Simulation summary

Au on the Pd site in NiPdGe in P4/nmm, tetragonal (Au doping level: 12.5%) was studied in vdW-DF-cx, where its density of states within about 0.4 eV of the Fermi energy equals 0.314 states/eV per atom. Within r2SCAN, the (101) surface of Ti4FeRh in P4/mmm (5.7 Å film) is found to have a mean nearest-neighbour distance of 2.409 Å, a film thickness measured between the outermost atomic centers of 4.842 Å and a minimum nearest-neighbour distance of 2.231 Å. Within HSE06, Se on the Te site in stannite SnCdCu<sub>2</sub>Te<sub>4</sub> (1-in-16 replacement) (remark: doubtful) is found to have a calculated width of the largest electronic gap close to E<sub>F</sub> of 0.650 eV. In<sub>2</sub>TeSe in P-3m1, trigonal was studied in r2SCAN+D3(BJ), where its a equals 4.174 Å and its cell parameter along the c axis equals 17.37 Å. Cu<sub>2</sub>UGe<sub>2</sub> in I4/mmm, tetragonal was studied in r2SCAN, where its magnetic moment equals 0.55 μB per atom. In experiments on Cu2UGe2 (I4/mmm), the saturation moment per atom is 0.348 μB (single crystal, 2 K, SQUID magnetometry). Within PBE0, AlAuTe<sub>2</sub> in I-42d, tetragonal is found to have a volume per atom of 29.9 Å³ per atom. CuNiSrSi in R3m, rhombohedral was studied in HSE06, where its calculated band gap equals 0.00 eV. A (111) slab of NiCo<sub>3</sub> in Pm-3m, cubic (8.0 Å thick) was studied in HSE06, where its calculated band gap equals 0.00 eV. Within r2SCAN, a (110) slab of Mo<sub>3</sub>Ta<sub>5</sub> in P4/mmm, tetragonal (9.1 Å thick) is found to have a surface energy σ of 2.73 J/m². Within HSE06, a (11-20) slab of Cu<sub>2</sub>NiCo in P3m1, trigonal (6.2 Å thick) (remark: doubtful: it includes the strain energy of another functional's geometry) is found to have a surface energy σ of 1.49 J/m². The (110) surface of WMoSi2 in P4mm (6.7 Å film) was studied in HSE06 (remark: doubtful), where its density of states within about 0.2 eV of the Fermi energy equals 0.420 states/eV per atom. Within PBEsol, Sn on the Ga site in Ga<sub>2</sub>AgLiS<sub>4</sub> in I-42m, tetragonal (1-in-8 replacement) (remark: doubtful) is found to have a net μ<sub>spin</sub> per cell of 0.109 μB and a maximum local spin moment of 0.024 μB. Within MACE-MPA-0 (machine-learned potential), the (100) surface of HfGa2 in Cmmm (7.9 Å film) is found to have a surface energy σ of 1.46 J/m². Within LDA, a (110) slab of RhIr in Pmmn, orthorhombic (6.6 Å thick) is found to have a density of states within about 0.2 eV of the Fermi energy of 1.421 states/eV per atom. Within r2SCAN, Cd on the Al site in Al<sub>2</sub>Ga<sub>2</sub>Sr<sub>3</sub> in C2/m, monoclinic (1-in-8 replacement) is found to have an a of 12.06 Å, a b-axis length of 4.504 Å, a cell parameter along the c axis of 8.577 Å, a mean dopant–neighbour distance over the 3 closest atoms of 2.705 Å and a change in average atomic volume of 0.763 %. La on the Y site (next to 8 Mg and 6 Y) in Y<sub>4</sub>Mg<sub>5</sub>Sr in P4/mmm, tetragonal (1-in-16 replacement) was studied in r2SCAN+SOC (remark: doubtful: it includes the strain energy of another functional's geometry), where its substitution energy E<sub>sub</sub> equals 0.07 eV. Cu<sub>2</sub>AgSrSb<sub>2</sub> in P-3m1, trigonal was studied in SG4, where its density of states within about 0.4 eV of the Fermi energy equals 0.396 states/eV per atom. Within LDA, a neutral P-on-Ga antisite (site 1 of 2) in In3Ga2Al3P8 in Pm (32-atom cell, from the pure elements) (remark: doubtful: it includes the strain energy of another functional's geometry) is found to have a defect formation enthalpy ΔH<sub>f</sub> of 2.28 eV. V<sub>7</sub>Ge in Pm-3, cubic was studied in LDA, where its density of states within about 0.4 eV of the Fermi energy equals 1.069 states/eV per atom. A (101) slab of Al<sub>2</sub>CuSe<sub>4</sub> in I-42m, tetragonal (9.5 Å thick) was studied in SOGGA, where its surface energy σ equals 0.63 J/m². A (100) slab of Ag<sub>2</sub>MgGeO<sub>4</sub> in I-4, tetragonal (7.5 Å thick) was studied in HSE12s (remark: doubtful: it includes the strain energy of another functional's geometry), where its surface energy σ equals 1.09 J/m². Within HSE03, Al on the Ge site in NiSr<sub>2</sub>Ge in R3m, rhombohedral (1-in-7 replacement) is found to have a density of states within about 0.4 eV of the Fermi energy of 0.674 states/eV per atom. Within r2SCAN, the (101) surface of WMo4Si3 in I4/mcm (8.7 Å film) is found to have a work function Φ of 4.44 eV. Within LDA, the (100) surface of Be2HgZn3S6 in C2 (16.7 Å film) is found to have a conduction band minimum below the vacuum level of 4.13 eV.